{"formula": "InGaSSe", "sg": "Pm", "xc": "PET-MAD-S 1.6+D3(BJ) (machine-learned potential)", "E_form [eV atom⁻¹]": -0.71}
{"formula": "monoclinic Mg₂Zn₄TeSSe₄", "sg": "C2/m", "xc": "HSE06", "remark": "doubtful", "calculated band gap E_g [eV]": 0.25}
{"formula": "hexagonal Ti₆AgSn", "sg": "P6̄m2", "xc": "r²SCAN", "E_form [eV atom⁻¹]": -0.12}
{"formula": "tetragonal CuCd₂GaSe₄", "sg": "I4̄", "case": "(110)-plane biaxial strain: -1.2%", "xc": "r²SCAN", "ΔE vs. the undeformed cell [meV per atom]": 2.153, "direction-averaged in-plane stress σ_ip (positive for tension) [GPa]": -1.154}
{"formula": "BaRaCaSeO6", "sg": "F-43m", "xc": "r2SCAN+D3(BJ)", "volume per atom [Å³/atom]": 14.0}
{"formula": "tetragonal KLi₂BP₂", "sg": "I4/mmm", "xc": "PBEsol", "remark": "doubtful", "CBM effective mass [m0]": 0.51}
{"formula": "orthorhombic KTlGeCl₅Br", "sg": "Imm2", "xc": "PBEsol", "CBM effective mass [m0]": 0.40}
{"formula": "Sn3TeSe8", "sg": "R-3m", "xc": "rVV10", "remark": "without LO-TO splitting", "highest phonon wavenumber at q = 0 (without LO–TO splitting) [1/cm]": 222}
{"formula": "CrB-type ScSi", "xc": "r²SCAN", "crystal density [g/cm^3]": 3.354, "average nearest-neighbour interatomic distance [angstrom]": 2.600, "lattice parameter a [angstrom]": 3.995, "lattice parameter b [angstrom]": 9.892, "cell parameter along the c axis [angstrom]": 3.661, "⟨d_NN⟩ (Sc site, 7-fold coordination) [angstrom]": 2.822, "expt.": "density = 3.363 g/cm³ (X-ray), a = 3.988, b = 9.882, c = 3.659 Å (powder, experimental cell quoted from ICSD 42946, on the paper's own axes)"}
{"formula": "Pb3Zn2Se5", "sg": "R3m", "xc": "HSE06", "calculated band gap E_g [eV]": 1.30}
{"formula": "monoclinic ordered Hf₀.₂₅Zr₀.₇₅Al", "sg": "Cm", "xc": "PBEsol", "remark": "without LO-TO splitting", "highest phonon wavenumber at q = 0 (without LO–TO splitting) [1/cm]": 394}
{"formula": "tetragonal Ca₂La₄In₂SO", "sg": "I4/mmm", "xc": "r²SCAN", "mean density of states in a window of roughly ±0.4 eV centred on E_F [states/eV per atom]": 0.566}
{"formula": "CaLu3", "sg": "P-6m2", "xc": "HSE06", "remark": "doubtful: it includes the strain energy of another functional's geometry", "E_form [eV atom⁻¹]": 0.07}
{"formula": "monoclinic Li₂ThSnSe₄", "sg": "P2/m", "case": "(001)-plane biaxial strain: -3%", "xc": "r²SCAN", "remark": "doubtful", "⟨ε_∞⟩": 8.240, "isotropically averaged refractive index n(λ → ∞)": 2.871}
{"formula": "tetragonal CuAlSnSe₄", "sg": "I4̄", "case": "(001)-plane biaxial strain: +2%", "xc": "PBEsol", "remark": "without LO-TO splitting", "highest phonon wavenumber at q = 0 (without LO–TO splitting) [1/cm]": 336}
{"formula": "infinite-layer SrCuO₂", "sg": "P4/mmm", "case": "(001)-plane biaxial strain: -1.6%", "xc": "PET-OMAD-S (machine-learned potential)", "ΔE vs. the undeformed cell [meV per atom]": 7.612, "direction-averaged in-plane stress σ_ip (positive for tension) [GPa]": -6.167}